Computed values

antiperovskite Sm3AlC by the Hubbard-I limit (on PBEsol, with multiplets scaled to measurement) → unoccupied 4f level position (EF = 0) 1.51 eV, Ln valence from DFT+Hubbard-I 3